PBEsol run on Al2W3Nb3 [No. 25] finished: cell volume per atom = 16.0 Å^3/atom
PBEsol run on chalcopyrite InLiSe2 finished: cell volume per atom = 25.8 Å^3/atom
PBE run on AlZn6Sb [No. 166] finished: cell volume per atom = 18.2 Å^3/atom
PBEsol run on Zn2Cd5SSe6 [No. 160] finished: cell volume per atom = 25.9 Å^3/atom
PET-MAD-S 1.6 (machine-learned potential) run on HfSi5N8 [No. 82] finished: cell volume per atom = 10.5 Å^3/atom
PBEsol run on Zn3SnO4 [No. 156] finished: cell volume per atom = 13.1 Å^3/atom
MACE-MPA-0 (machine-learned potential) run on Co5Cu [P-3m1], +1.6% biaxial strain in the (0001) plane finished: cell volume per atom = 11.3 Å^3/atom
MACE-MPA-0 (machine-learned potential) run on delafossite CrAgO2 (remark: not the ground state) finished: cell volume per atom = 12.7 Å^3/atom; vs experimental value: volume 11.90 Å³/atom (diffraction)
r2SCAN+D3(BJ) run on orthorhombic SiS2 [Ibam] finished: cell volume per atom = 24.1 Å^3/atom; vs experimental value: volume 24.96 Å³/atom (diffraction)
PBE run on Co13Mn6Lu5 [No. 166] finished: cell volume per atom = 13.8 Å^3/atom
EAM (force field) run on W3Ta [No. 65] finished: cell volume per atom = 16.3 Å^3/atom
Stillinger-Weber (force field) run on Zn4CdS5 [No. 160], (0001) plane strained biaxially by +2.4% finished: cell volume per atom = 21.3 Å^3/atom
MACE-MPA-0 (machine-learned potential) run on Al3TiC3 [No. 194], (0001) plane strained biaxially by +2% finished: cell volume per atom = 11.4 Å^3/atom
MACE-MPA-0 (machine-learned potential) run on NbRb3O8 [No. 121], (100) plane strained biaxially by -1.5% finished: cell volume per atom = 17.4 Å^3/atom
MACE-MPA-0 (machine-learned potential) run on GaTlNi4Mn2 [No. 166] finished: cell volume per atom = 13.5 Å^3/atom
r2SCAN run on Al5P3Sb2 [R3m] finished: cell volume per atom = 23.8 Å^3/atom